| compound | symmetry | system | theory | remark | result | experiment |
|---|---|---|---|---|---|---|
| Zn5BeSe2Te4 | No. 156 | - | SCAN | - | computed bandgap 1.13 eV | - |
| ZnCu4Hf | No. 216 | - | r²SCAN | - | density of states within about 0.2 eV of the Fermi energy 0.172 states/eV per atom; modulus of rigidity (Hill average) 70.76 GPa; VRH Young's modulus 184.1 GPa; single-crystal elastic constant C11 226.1 GPa; single-crystal elastic constant C12 118.0 GPa; single-crystal elastic constant C44 84.75 GPa | - |
| C40H24S2 | P-1 | at 1 GPa | rVV10 | - | volume 9.5 Å³/atom | C40H24S2 (P-1) at ambient pressure: volume 10.57 Å³/atom (200 K, diffraction) |
| Pt5SSe4Te5 | No. 156 | - | r2SCAN+rVV10 | - | density of states within about 0.4 eV of the Fermi energy 0.347 states/eV per atom | - |
| NiFeP | No. 189 | - | TPSS | - | density of states within about 0.2 eV of the Fermi energy 0.571 states/eV per atom; degree of spin polarisation around EF -64.91 %; maximum site-projected spin moment 1.372 μ_B | - |
| WHfSi2C4 | No. 156 | P3m1 ordered phase, 30% dissimilar pairs | vdW-DF2 | doubtful: it includes the strain energy of another functional's geometry | heat of formation 0.02 eV per atom | - |
| LaPtAuPb2 | P4/nmm | - | r²SCAN | - | computed bandgap 0.00 eV | - |
| Cd2SrF6 | No. 12 | - | LC-ωPBE | - | computed bandgap 11.43 eV | - |
| SnMn2ZnO6 | No. 146 | FM state | PBEsol+U | - | maximum site-projected spin moment 4.449 μ_B | - |
| Cu2Pt2Co3 | No. 12 | - | GGA-PBEsol | - | computed bandgap 0.00 eV | - |
| SnInAg | No. 216 | - | WC | - | heat of formation 0.13 eV per atom | - |
| MnFe3Ni12 | P4/mmm | +0.5% uniaxial strain along [110] | r²SCAN | - | volume 11.0 Å³/atom | - |